Computed values

1. CoRhAl (space group No. 216): PET-OMat-S (machine-learned potential) ΔEf -0.08 eV/atom
2. NdBiTe (space group No. 129): DFT (PBEsol) (remark: doubtful: the run may have ended in a false, metastable or unconverged electronic or spin state) ΔEf -1.02 eV/atom
3. LaH2Br (space group No. 166): RPA@r2SCAN ΔEf -1.24 eV/atom
4. HfNbCSi (space group No. 164): DFT (r2SCAN) ΔEf -0.76 eV/atom
5. Sc3YSe3S3 (space group No. 146): MS0 (remark: doubtful: it includes the strain energy of another functional's geometry) ΔEf -2.01 eV/atom
6. MnCoF6 (space group No. 148): hybrid DFT (HSE06) (remark: doubtful: it includes the strain energy of another functional's geometry) ΔEf -2.48 eV/atom
7. Nb2AlC MAX phase: DFT (PBEsol) ΔEf -0.60 eV/atom
8. CaZrNi2Sb2 (space group No. 160): SevenNet-0 (machine-learned potential) ΔEf -0.74 eV/atom
9. Rh3CuAl4 (space group Pmmm): DFT (r2SCAN) ΔEf -0.93 eV/atom
10. PtFeCo6 (space group No. 65): DFT (r2SCAN) ΔEf -0.04 eV/atom
11. nickel(II) niobate (space group No. 65): DFT (r2SCAN) (remark: not the ground state) ΔEf -2.54 eV/atom
12. TiNi6Pb (space group P4/mmm): r2SCAN+rVV10 ΔEf -0.15 eV/atom
13. In2GaAlS4 (space group I-4): DFT (LDA) (remark: doubtful: it includes the strain energy of another functional's geometry) ΔEf -0.72 eV/atom
14. FePdSe4 (space group No. 148): r2SCAN+rVV10 (remark: doubtful: it includes the strain energy of another functional's geometry) ΔEf -0.25 eV/atom
15. NiPtAg12 (space group No. 2): DFT (r2SCAN) ΔEf 0.05 eV/atom
16. SnAu (space group R-3m): RPA@r2SCAN (remark: doubtful: it includes the strain energy of another functional's geometry) ΔEf -0.07 eV/atom [lab value: SnAu (P63/mmc): formation enthalpy = -30.5 kJ/mol, or -0.158 eV per atom (at 273 K, by metal solution calorimetry)]
17. MgLa2Te4 (space group No. 166): rev-vdW-DF2 ΔEf -1.27 eV/atom
18. CoIr2Al4 (space group No. 12): DFT (PBEsol) ΔEf -0.40 eV/atom
19. In2B3AsSb4 (space group No. 160): DFT (PBEsol) ΔEf 0.37 eV/atom
20. NiAl2Cu5 (space group No. 47): PET-OMat-S (machine-learned potential) ΔEf -0.16 eV/atom
21. Mn3FePt2 (space group No. 123): OFR2 (remark: doubtful: it includes the strain energy of another functional's geometry) ΔEf -0.21 eV/atom
22. Hg4SSe2Te (space group No. 10): DFT (r2SCAN) ΔEf -0.07 eV/atom
23. FeCoPd4Si10 (space group No. 12): DFT (r2SCAN) (remark: doubtful) ΔEf -0.01 eV/atom
24. Ba2PdTe (space group No. 166): DFT (PBEsol) ΔEf -0.98 eV/atom
25. NiCo3Ge3Si (space group No. 146): hybrid DFT (HSE06) (remark: doubtful: it includes the strain energy of another functional's geometry) ΔEf -0.07 eV/atom
26. Sr3Pt (space group No. 182): DFT (PBEsol) ΔEf -0.50 eV/atom
27. Nb3Au2 (space group No. 139): hybrid DFT (HSE06) ΔEf -0.19 eV/atom
28. CdGaBiSe (space group R3m): PET-OMat-S (machine-learned potential) ΔEf -0.28 eV/atom
29. InB2N2As (space group No. 42): RPA@r2SCAN ΔEf -0.17 eV/atom
30. Nb3PbO6 (space group P6322): MS-B86bl (remark: doubtful: it includes the strain energy of another functional's geometry) ΔEf -2.10 eV/atom
31. Sr2Ni2As2N (space group No. 12): DFT (r2SCAN) ΔEf -0.77 eV/atom
32. Ir2Pt5Ge3Si5 (space group No. 160): GAM ΔEf -0.04 eV/atom